Dy2MgTiO6 (P21/c) was studied in HSE06 hybrid DFT (remark: 4f levels left out), where its computed lowest direct bandgap equals 5.14 eV and its computed band gap with SOC equals 4.97 eV.
BaNiO3 (P63cm) was studied in r2SCAN+U, where its computed lowest direct bandgap equals 2.02 eV.
Within HSE06 hybrid DFT, Mg2In2S5 (P-3m1) is found to have a computed lowest direct bandgap of 2.09 eV.
ordered Hg0.5Zn0.5O (R-3m) was studied in HSE06 hybrid DFT, where its computed lowest direct bandgap equals 2.32 eV and its computed band gap with SOC equals 2.29 eV.
Ba2Ag2Te3 (C2/m) was studied in HSE06 hybrid DFT, where its computed lowest direct bandgap equals 2.09 eV.
Cu3(SeO3)2F2 (C2/m) was studied in r2SCAN+U+rVV10, where its computed lowest direct bandgap equals 2.28 eV.
CdGaSbS (R3m) was studied in HSE06 hybrid DFT, where its computed lowest direct bandgap equals 0.91 eV.
YBO2Se (Cmc21) was studied in HSE06 hybrid DFT, where its computed lowest direct bandgap equals 3.84 eV.
Within HSEsol, sphalerite-type CdTe is found to have a computed lowest direct bandgap of 1.51 eV, a computed band gap with SOC of 1.20 eV, a density of 5.87 g cm⁻³ and an E_compound − E_competing phases of -317 meV atom⁻¹. Experiment gives it a band gap of 1.45 eV (298 K), a band gap of 1.56 eV (bulk) and a density of 5.85 g/cm³ (polycrystal, hot-pressed).
Ca3TeO6 (P21/c) was studied in HSE06 hybrid DFT, where its computed lowest direct bandgap equals 5.82 eV, its density equals 4.40 g cm⁻³ and its E_compound − E_competing phases equals 16 meV atom⁻¹.
Within r2SCAN+U, BaCr3(P2O7)2 (P21/c) is found to have a computed lowest direct bandgap of 1.85 eV.
Sm2Sn2O7 (Fd-3m) was studied in HSE06 hybrid DFT (remark: 4f levels left out), where its computed lowest direct bandgap equals 4.50 eV.
CdSbP (C2) was studied in HSE06 hybrid DFT, where its computed lowest direct bandgap equals 1.35 eV.
Cu2HgGeSeS3 (Cm) was studied in HSE06 hybrid DFT, where its computed lowest direct bandgap equals 0.97 eV and its computed band gap with SOC equals 0.96 eV.
Hg2ZnTe3 (Imm2) was studied in HSE06 hybrid DFT, where its computed lowest direct bandgap equals 0.54 eV, its computed band gap with SOC equals 0.26 eV, its density equals 7.11 g cm⁻³ and its E_compound − E_competing phases equals 7 meV atom⁻¹.
Within HSE06 hybrid DFT, NbO2I (Pnma) is found to have a computed lowest direct bandgap of 1.94 eV.
Within HSE06+D3, Ga4SnSb2Se (I-42m) is found to have a computed lowest direct bandgap of 0.85 eV, a density of 5.59 g cm⁻³ and an E_compound − E_competing phases of 52 meV atom⁻¹.
Mg2HfO4 (C2/m) was studied in HSE06 hybrid DFT, where its computed lowest direct bandgap equals 5.49 eV and its computed band gap with SOC equals 5.48 eV.
palmierite-type Sr3(PO4)2 was studied in HSE06 hybrid DFT, where its computed lowest direct bandgap equals 7.57 eV, its density equals 4.49 g cm⁻³ and its E_compound − E_competing phases equals -27 meV atom⁻¹. Measurements on Sr3(PO4)2 (R-3m) find a density of 4.53 g/cm³ (trigonal).
Within HSE06+D3, Ge3Sb2O9 (P63/m) is found to have a computed lowest direct bandgap of 4.87 eV, a density of 4.88 g cm⁻³ and an E_compound − E_competing phases of 46 meV atom⁻¹.
La3Au3Sb4 (I-43d) was studied in HSE06 hybrid DFT, where its computed lowest direct bandgap equals 1.05 eV. In the lab, it shows a smallest direct gap of 0.7 eV (polycrystal, optical reflectivity).
Sr2Bi2O5 (P21/m) was studied in r2SCANh, where its computed lowest direct bandgap equals 3.35 eV, its computed band gap with SOC equals 3.24 eV, its density equals 6.59 g cm⁻³ and its E_compound − E_competing phases equals -26 meV atom⁻¹. Experimentally, Sr2Bi2O5 (phase not stated) has a density of 6.628 g/cm³ (from XRD lattice parameters).
Within HSE06 hybrid DFT, Bi6TiO8(PO4)2 (C2) is found to have a computed lowest direct bandgap of 4.07 eV.
Ba2Co(SeO3)3 (P-1) was studied in r2SCAN+U, where its computed lowest direct bandgap equals 3.62 eV.